Simulation summary

* ordered Cd₀.₅Hg₀.₅Se in No. 160: Stillinger-Weber (force field) bulk modulus K 53 GPa
* calcium tungsten oxide CaWO₃ in No. 221: DFT-PBEsol (remark: without LO-TO splitting) highest Γ-point phonon frequency 717 cm⁻¹
* Pb4C3Ge in P-4m2, -3% biaxial strain in the (001) plane: revPBE+D3(BJ) atomic volume 21.4 Å³ per atom
* tantalum nickel silicide Ta₃NiSi₄ in No. 6, biaxially strained by -1.5% in the (001) plane: DFT-PBEsol atomic volume 14.4 Å³ per atom
* ordered Hf₀.₅Zr₀.₅O₂ in No. 59, (001)-plane biaxial strain: +2%, cell clamped out of plane: vdW-DF-cx average electron effective mass 0.88 m₀
* gallium nitride GaN in No. 187: rev-vdW-DF2 (remark: without LO-TO splitting) highest Γ-point phonon frequency 710 cm⁻¹ [expt.: GaN (F-43m): highest zone-centre phonon 552 cm⁻¹]
* NbMoCo₄ intermetallic in No. 216: DFT-PBEsol E_f -0.09 eV per atom
* CrMoC in P3m1: DFT-PBE density of states within about 0.2 eV of the Fermi energy 0.674 states/eV per atom, ⟨vF⟩ 4.155 10⁵ m/s, Drude plasma energy ħω_p averaged over directions 5.376 eV, bare in-plane plasma frequency ωp,ab 5.004 eV, intraband plasma energy for polarisation parallel to the c axis 6.053 eV, ρ × λ (directional average) 7.650 10⁻¹⁶ Ω m²
* indium gallium aluminum oxide In₂GaAlO₄ in No. 164: MACE-MPA-0 (machine-learned potential) atomic volume 13.0 Å³ per atom
* Ga2AlPAs2 in P3m1: PW91 calculated Eg^dir 0.743 eV
* hafnium tin oxide HfSnO₄ in No. 13, biaxially strained by -3.6% in the (010) plane: DFT-PBE lattice constant a 5.478 angstrom, b-axis lattice constant 5.924 angstrom, unit-cell parameter c 5.807 angstrom, crystal density 7.248 g/cc, mean nearest-neighbour (NN) spacing 2.058 angstrom, shortest center-to-vertex distance in the Hf coordination polyhedron 2.047 angstrom
* Au₂Te₂Se, freestanding sheet: DFT-PBEsol electron work function 4.79 eV